When t-lanthanum vanadate is calculated with hybrid DFT (HSE06), the calculated smallest direct gap is 4.609 eV.
Measurements on MoCo3 (P63/mmc) find a volume of 11.69 Å³/atom (diffraction). We ran HISS on D019 MoCo3 (remark: doubtful) and found that its volume is 13.5 Å³/atom.
When Ti2Pt2Au2InAl in P-4m2 is calculated with MACE-MPA-0 (machine-learned potential), the elastic constant C44 is 40.19 GPa, the Poisson's ratio (Hill average) is 0.413, the longitudinal speed of sound in a polycrystal is 3.564 km/s, the transverse speed of sound in a polycrystal is 1.370 km/s and the elastic Debye temperature is 180.5 K.
When B3PAsSb in P3m1 (-0.75% biaxial strain parallel to (0001)) is calculated with PET-MAD-S 1.6 (machine-learned potential) (remark: without LO-TO splitting), the top optical phonon is 799 cm-1.
When Y2AgSi in Amm2 is calculated with DFT (PBEsol), the energy of formation is -0.58 eV/atom.
We ran DFT (PBEsol) on CaRhZn2 in R3m and found that its density of states within about 0.2 eV of the Fermi level is 0.506 states/eV per atom, its mean Fermi velocity is 4.619 10⁵ m/s, its shear modulus (Hill average) is 24.15 GPa, its Young's modulus (Hill average) is 64.23 GPa, its elastic constant C11 is 141.9 GPa and its elastic constant C12 is 81.19 GPa.
Experimentally, PdZn (P4/mmm) has a volume of 14.06 Å³/atom (diffraction). We ran hybrid DFT (HSE06) on PdZn in C2/m and found that its volume is 14.4 Å³/atom.
When Hf2TaMoS4Se4 in C2/m is calculated with DFT (LDA) (remark: not the ground state; doubtful: it includes the strain energy of another functional's geometry), the energy of formation is -1.06 eV/atom.